First-principles data

KMoO3 (Pm-3m, #221) / r2SCAN (remark: the magnetic order is undecided) / largest atomic moment: 0.08 μB / magnetisation: 0.03 T / size of the spin polarisation at Fermi level: 4 % / lead of parallel spins over the best other order: 0.0 meV per magnetic atom
tetragonal perovskite KNbO3 / r2SCAN / net moment: 0.00 μB/atom
KPdF3 (R-3c) / r2SCAN / largest atomic moment: 1.24 μB / magnetisation: 0.00 T / lead of parallel spins over the best other order: -397 meV per magnetic atom
MgZn2O3 (R3m) / QSGW with the vertex / band gap by QSGW with the vertex: 4.59 eV / least direct gap by QSGW with the vertex: 4.59 eV; vs experiment: MgZn2O3 (alloy, P63mc): band gap 3.99 eV (film, optical transmission)
zincblende ZnSe (F-43m, #216), density: 18, kelvin: 300, masses: electron 0.13 hole 1.97 / the equilibrium of acceptors and holes / Fermi level at 300 K, above the valence-band top: 0.16 eV / share of the dopant's charge that native defects cancel: 0.0 %
rocksalt EuO / r2SCAN / density: 8.67 g/cm³ / energy above competing phases: -105 meV/atom / cohesive energy: 5.54 eV/atom / states at Fermi level: 0.47 per eV per atom; vs experiment: density 8.16 g/cm³ (cubic, theoretical density)
RbPdF3 (Pm-3m) / Exact exchange alone, on PBE+U's orbitals / coupling between nearest neighbours by exact exchange alone (positive if antiferromagnetic): -32.17 meV
zinc-blende ZnS (F-43m) / r2SCAN / energy to dissolve one formula unit of the magnesium compound in the host: 164 meV per formula unit / energy to dissolve one formula unit of the host in the rock-salt magnesium compound: 715 meV per formula unit / energy of the random half-and-half alloy on the host's lattice, above the two compounds: 57 meV per formula unit